Computed values

Formula	Space group	System	Theory	Remark	Result	experiment
In4As3Sb at −1.5% strain	-	-	DFT-PBEsol	-	energy relative to the constituent binaries 17.6 meV/atom	-
(110) cubic PaTe surface	Pm-3m	-	r2SCAN+rVV10	-	specific surface energy 0.93 J/m2	-
trigonal LaMn2O6	P-31m	-	r2SCAN+U	-	maximum local magnetic moment 2.46 Bohr magnetons; Js 0.53 T; absolute value of the spin polarization at EF 100 %; E(lowest non-FM order) − E(FM) 24 meV per magnetic atom	-
tetragonal SiB2O5	P-42_1m	-	DFT-PBEsol	-	heat of formation -2.50 eV atom⁻¹	-
CuSe	P-6m2	(11-20) surface	DFT-r2SCAN	-	specific surface energy 0.35 J/m2	-
Mo5Ge3	I4/mcm	-	DFT-r2SCAN	-	magnetization M 0.00 Bohr magnetons per atom	-
(10-10) hexagonal SrCuSb surface	P6_3/mmc	-	DFT-r2SCAN	-	specific surface energy 0.73 J/m2	-
KTlBr2	R-3m	-	r2SCAN+rVV10	-	magnetization M 0.00 Bohr magnetons per atom	-
Ti2Ge2SbS	P4/nmm	-	DFT-r2SCAN	-	magnetization M 0.00 Bohr magnetons per atom	-
(111) monoclinic NaNi2As2 surface	C2/m	treated as non-magnetic	DFT-r2SCAN	-	work function 4.12 eV	-
triclinic CaMgSi2O6	P1	-	DFT-r2SCAN	-	average volume per atom 11.9 Å^3/atom	CaMgSi2O6 (C2/c): volume = 10.96 Å³/atom (297 K, diffraction)
(001) orthorhombic SrYGa2 surface	Pmmn	-	DFT-PBE	-	work function 2.39 eV	-
Sb impurity in Cu at 250 °C and −1.5 GPa	-	-	PBEsol energies in the five-frequency model	positive pressure is hydrostatic tension	activation energy of diffusion of the solute 1.80 eV	-
tetragonal GeS2	P4_2/nmc	-	DFT-HSE06	-	calculated VBM–CBM gap 2.26 eV	GeS2 (phase not stated): band gap = 3.4 eV
monoclinic Na2MoO4	C2/m	-	DFT-r2SCAN	-	ρ 3.41 g/cm³; cohesive energy per atom 4.92 eV atom⁻¹	Na2MoO4 (Fd-3m): density = 3.5 g/cm³
Ga2In2As3Sb at a strain of −1%	-	-	DFT-PBEsol	-	energy relative to the constituent binaries 48.9 meV/atom	-
rhombohedral LuYAl2O6	R3	-	DFT-r2SCAN	-	ρ 6.85 g/cm³; cohesive energy per atom 6.85 eV atom⁻¹	-
orthorhombic NpPt	Cmcm	-	DFT-r2SCAN	-	average volume per atom 23.3 Å^3/atom	-
MoS2: monolayer MoS2 with 1 C added and 2 S removed, structure 639be9	-	-	PBEsol	-	E_rel (start = 0) -1.17 eV	-
Rb2ZrF6	P-3m1	element: F, temperature: 800, vacancies: 0	PET-MAD, by classical dynamics	an upper limit	log10 of the F tracer diffusivity (or its upper bound) at 800 K in the defect-free crystal from universal MLIP molecular dynamics -8.32 cm²/s; log10 of the F-ion conductivity (or its upper bound) at 800 K in the defect-free crystal from MD with a universal machine-learning potential -3.42 S/cm	-
monoclinic NaMn2O4	P2/m	-	r2SCAN+U	-	calculated VBM–CBM gap 1.35 eV	-
orthorhombic Pr4O4Se3	Amm2	-	DFT-r2SCAN	4f moments left out	magnetization M 0.00 Bohr magnetons per atom	-
YOF	P21/c	-	r2SCAN+D4	-	ρ 4.87 g/cm³; energy relative to competing phases 11 meV/atom	YOF (rhombohedral, R-3m): density = 5.23 g/cm³ (powder, X-ray density, X-ray diffraction)
Ba2CdAs2	P-4m2	-	DFT-PBE	-	heat of formation -0.83 eV atom⁻¹	-
(100) rock-salt CeP surface	-	-	r2SCAN+rVV10	-	work function 3.39 eV	-
(112) tetragonal YNiP surface	I4_1md	-	DFT-r2SCAN	-	molecular CH4 adsorption energy (DFT, r2SCAN) -0.16 eV; DFT-r2SCAN energy of side-by-side CH4 dissociation products -0.14 eV	-
cubic CoP2	Pa-3	-	DFT-r2SCAN	-	heat of formation -0.27 eV atom⁻¹	-
(0001) trigonal CsAu4Sn4 surface	P3m1	-	DFT-PBE	-	specific surface energy 0.26 J/m2	-
MgTe:Li (48% ZnTe, [Li] = 10^17.65 cm⁻³, growth temperature 600 °C, anion share 1)	-	-	HSE (33% exact exchange) defect and phase energies in mass action	-	thermodynamic supersaturation -0.284 eV	-
Zr4Te3	C2/m	-	r2SCAN+rVV10	-	ρ 6.75 g/cm³; energy relative to competing phases 39 meV/atom; cohesive energy per atom 5.40 eV atom⁻¹; DOS at EF 0.67 per eV per atom	-
tetragonal TiSnO3	I4/m	-	DFT-r2SCAN	-	calculated smallest direct gap 1.57 eV	-
CaGaC3	P6/mmm	-	DFT-r2SCAN	-	ρ 3.48 g/cm³; energy relative to competing phases -37 meV/atom; cohesive energy per atom 5.84 eV atom⁻¹; DOS at EF 0.20 per eV per atom	-